* cubic perovskite CsPbI3: r2SCAN+rVV10 atomic volume 49.3 A^3/atom; vs experiment: CsPbI3 (Pnma): volume = 44.51 Å³/atom (295 K, diffraction)
* rhombohedral AgMgVO4 in R-3: r2SCAN atomic volume 13.7 A^3/atom
* trigonal Ta3Te2Se4 in P3m1: optB86b-vdW atomic volume 23.5 A^3/atom
* BPSe3 in P213: r2SCAN atomic volume 35.9 A^3/atom
* orthorhombic KBeH3 in Pnma: r2SCAN atomic volume 13.2 A^3/atom; vs experiment: KBeH3 (P21/c): volume = 16.82 Å³/atom (diffraction)
* monoclinic Sr2ZrCl8 in P21/c: r2SCAN+rVV10 atomic volume 28.0 A^3/atom
* rhombohedral Ca3RhO6 in R-3c: r2SCAN atomic volume 13.2 A^3/atom
* monoclinic Mg2Cr5S7 in Cm: r2SCAN atomic volume 16.9 A^3/atom
* tetragonal PdAu in I41/amd: r2SCAN+rVV10 atomic volume 15.9 A^3/atom
* rhombohedral ZnTi(BO3)2 in R-3: HSE06 atomic volume 9.1 A^3/atom
* monoclinic CuCo2F6 in C2/m: r2SCAN+U atomic volume 11.4 A^3/atom
* tetragonal RbCaFe4As4 in P4/mmm: r2SCAN atomic volume 20.6 A^3/atom
* Ru2Rh4Pt3B in C2/m: r2SCAN atomic volume 13.6 A^3/atom
* triclinic RhGe3BP4 in P1: r2SCAN atomic volume 16.4 A^3/atom
* monoclinic Zr3Rh2IrBi3 in Cc: r2SCAN+D4 atomic volume 21.9 A^3/atom
* triclinic S2O3Cl4 in P1: r2SCAN+D4 atomic volume 21.4 A^3/atom
* monoclinic Te2Cl in Cm: r2SCAN+rVV10 atomic volume 31.4 A^3/atom
* B3 ZnO: r2SCANh atomic volume 11.7 A^3/atom; vs experiment: ZnO (P63mc): volume = 11.90 Å³/atom (293 K, diffraction)
* AgPbOBr in P4/nmm: r2SCAN+rVV10 atomic volume 26.4 A^3/atom
* orthorhombic La5Zn14 in Cmmm: PBE atomic volume 21.9 A^3/atom
* hexagonal LiRaBi in P63/mmc: r2SCAN+rVV10 atomic volume 35.4 A^3/atom
* K2LiAlF6 in P63mc: r2SCAN0 atomic volume 11.9 A^3/atom; vs experiment: K2LiAlF6 (Fm-3m): volume = 12.06 Å³/atom (diffraction)
* orthorhombic V2N in Pmmn: r2SCAN+D3 atomic volume 10.3 A^3/atom
* La2SnS5 in Pbam: r2SCAN atomic volume 22.8 A^3/atom
* tetragonal NbNiOs2 in P4/mmm: r2SCAN atomic volume 14.0 A^3/atom
* tetragonal YFeCoSi2 in P4/nmm: r2SCAN atomic volume 15.0 A^3/atom
* Mg3NiO4 in Pm-3m: PBE atomic volume 9.5 A^3/atom
* orthorhombic Hf2NiCu in Amm2: PBE atomic volume 16.8 A^3/atom
* WS2 in R3m: PBE atomic volume 21.9 A^3/atom; vs experiment: WS2 (P63/mmc): volume = 17.68 Å³/atom (diffraction)
* TbAu2Pb5 in P4/nmm: r2SCAN atomic volume 27.4 A^3/atom
* trigonal CsTl2BrF2 in P-3m1: r2SCAN+rVV10 atomic volume 26.9 A^3/atom
* hexagonal RbSr(CO3)F in P-6m2: HSE06 atomic volume 16.8 A^3/atom; vs experiment: volume = 16.65 Å³/atom (293 K, diffraction)